DFT results

With r²SCAN, we obtain for GdMnSi (P4/nmm) (+1% biaxial strain in the (100) plane) a DOS within ~0.2 eV of EF of 0.606 states/eV per atom, a degree of spin polarisation around EF of -31.36 % and a largest local magnetic moment (spin contribution) of 6.928 Bohr magnetons.

Calculations on Re2O2BrCl3 (C2) with rev-vdW-DF2 yield a mean atomic volume of 19.6 A^3/atom.

Calculations on CaPb4Se5 (I4/m) (on the lattice of CaPb4S5) with PBEsol yield an energy at which optical absorption first reaches 10 per micrometre of 1.208 eV, a 589 nm reflectivity of 51.89 %, a refractive index at a wavelength of 589 nm of 5.415, an absorption index k at 589 nm of 1.967, a refractive index at a wavelength of 193 nm of 0.929 and an absorption index k at 193 nm of 2.213.

With HSE06, we obtain for ZrAg3KSe2S2 (Cmm2) (biaxial ε∥ = +1%, (001) plane) a calculated lowest direct band-gap energy E_dir of 2.936 eV, a directional harmonic mean hole mass ⟨1/mh*⟩⁻¹ of 0.801 m₀, an elastic strain energy of 0.904 meV per atom and an average in-plane stress (σxx + σyy)/2 (tensile > 0) of 0.539 GPa.

With PET-OMAD-S (machine-learned potential), we obtain for L12 Ir3Zr (Pm-3m) (under an applied pressure of 2 GPa) a Hill shear modulus of 154.1 GPa, a Young's modulus (Voigt–Reuss–Hill average) of 389.1 GPa, a C11 of 417.3 GPa, a C12 of 200.9 GPa, a C44 of 195.3 GPa and a Poisson's ratio (Voigt–Reuss–Hill average) of 0.263.

With rev-vdW-DF2, we obtain for rock-salt mercuric sulfide (Fm-3m) an E_form of -0.11 eV per atom. Measurements on HgS (phase not stated) find a formation enthalpy of -58.16 kJ/mol (298 K).

With HSE12, we obtain for AgPd2Sr2 (C2/c) a mean atomic volume of 25.0 A^3/atom.

With r²SCAN+D3(BJ), we obtain for Ga4Te2SeS (R3m) a mass density of 5.038 g/cm³, a mean nearest-neighbour (NN) spacing of 2.480 angstrom, a unit-cell edge length a of 3.883 angstrom, a lattice parameter c of 48.86 angstrom and an average distance from the Ga site to its 4 nearest neighbors of 2.508 angstrom.

Calculations on Sc3C (R-3c) with SevenNet-l3i5 (machine-learned potential) yield a Hill shear modulus of 35.37 GPa, a Young's modulus (Voigt–Reuss–Hill average) of 92.57 GPa, a C11 of 122.3 GPa, a C12 of 45.95 GPa, a C13 of 60.84 GPa and a C33 of 155.3 GPa.

With PET-MAD-S 1.6 (machine-learned potential), we obtain for ZnMgBa2As4 (I-4m2) (remark: without LO-TO splitting) an ω_max(Γ) of 314 cm⁻¹.

Calculations on Mo3Zr3Ge2Si (P-62m) with r²SCAN+rVV10 yield a mean atomic volume of 17.1 A^3/atom.

Calculations on Cu2SrBa3O6 (C2) with HSE06 yield a calculated lowest direct band-gap energy E_dir of 0.502 eV.

With PET-OMat-S+D3(BJ) (machine-learned potential), we obtain for YAlCl6 (C2) (+2% biaxial strain in the (001) plane, other dimensions held) an elastic strain energy of 4.015 meV per atom and an average in-plane stress (σxx + σyy)/2 (tensile > 0) of 1.197 GPa.

With PBEsol, we obtain for Ru4PtPd4Co4 (I4/m) (in the Co4Pd4PtNi4 lattice) a mean nearest-neighbour (NN) spacing of 2.523 angstrom and an average distance from the Ru site to its 12 nearest neighbors of 2.574 angstrom.

With rVV10, we obtain for Zr3Se2 (I4/mmm) (under an applied pressure of 3 GPa) a mean atomic volume of 21.5 A^3/atom.

With PBEsol, we obtain for Ir2Au3PtFe2 (Pmmm) (biaxial ε∥ = +1.6%, (010) plane) a net magnetic moment μ of 1.04 μB/atom.

Calculations on Bi3Se3O2 (I4/mmm) (under an applied pressure of 2 GPa) with vdW-DF yield a calculated band gap of 0.40 eV.

With SevenNet-0 (machine-learned potential), we obtain for PtFe7 (P4/mmm) an E_form of -0.11 eV per atom.

Calculations on In2Al3CuSe8 (P-4) with PET-OMat-S (machine-learned potential) yield a wavenumber of the lowest-lying optical phonon at the Brillouin zone centre (negative if imaginary) of 49.43 cm⁻¹.

Calculations on y-YDS (biaxial ε∥ = +1%, (010) plane) with PBEsol yield a mean atomic volume of 12.9 A^3/atom. As measured, unstrained Y2Si2O7 (P21/m) has a volume of 12.79 Å³/atom (diffraction).

Calculations on Cu2Cs4PSb (Amm2) with r²SCAN yield a wavenumber of the lowest-lying optical phonon at the Brillouin zone centre (negative if imaginary) of 37.58 cm⁻¹.

With HSE06@PBE, we obtain for Mo2SSe3 (P3m1) (+3% biaxial strain in the (0001) plane) a calculated lowest direct band-gap energy E_dir of 1.238 eV.

With HSE06, we obtain for Rb2GeClBr5 (I4mm) (in the Cs2GeClBr5 lattice) a calculated lowest direct band-gap energy E_dir of 2.288 eV.

With PET-MAD-S 1.6 (machine-learned potential), we obtain for SnCaK2Se4 (P2/m) a bulk modulus B of 34 GPa.